Calculated properties

DFT-LDA predicts that ordered HgBr0.5I0.5 (I4mm, tetragonal) (biaxial ε∥ = +3%, (110) plane) has a mean atomic volume of 31.5 A^3/atom.

WC gives Sn1 Ta3 (Pm-3m, cubic) a mean atomic volume of 18.3 A^3/atom. In experiments on Sn1 Ta3 (Pm-3n), the volume is 18.36 Å³/atom (diffraction).

DFT (PBEsol) predicts that C2 Sc1 Ti1 (R-3m, rhombohedral) (+1% uniaxial deformation along [0001]) has a mean atomic volume of 11.1 A^3/atom.

DFT (PBEsol) gives O9 Pb3 Ti2 Zr1 (Pm, monoclinic) (biaxial ε∥ = +2.4%, (001) plane) a mean atomic volume of 13.6 A^3/atom.

PET-MAD-S 1.6 (machine-learned potential) predicts that monoclinic zirconia (P21/c, monoclinic) (-1.5% uniaxial deformation along [010]) has a mean atomic volume of 11.8 A^3/atom. Measurements on unstrained ZrO2 (P21/c) find a volume of 11.88 Å³/atom (diffraction).

PET-OMat-S (machine-learned potential) gives Mn3NiN (manganese nickel nitride) (P4/mmm, tetragonal) a mean atomic volume of 11.1 A^3/atom. In the lab, Mn3NiN (Pm-3m) shows a volume of 11.74 Å³/atom (diffraction).

PET-MAD-S 1.6 (machine-learned potential) gives ordered Si1.5Ge0.5C (P3m1, trigonal) a mean atomic volume of 13.1 A^3/atom.

DFT (PBEsol) gives Ba2 La1 O6 Ru1 (P-1, triclinic) a mean atomic volume of 15.3 A^3/atom. When it is measured, the volume is 15.59 Å³/atom (diffraction).